Benchmark for Ce3Ga4Cl (I4/mcm)

Volume: calculated: r2SCAN 23.03 Å³/atom | lab: 23.09 Å³/atom (293 K, diffraction)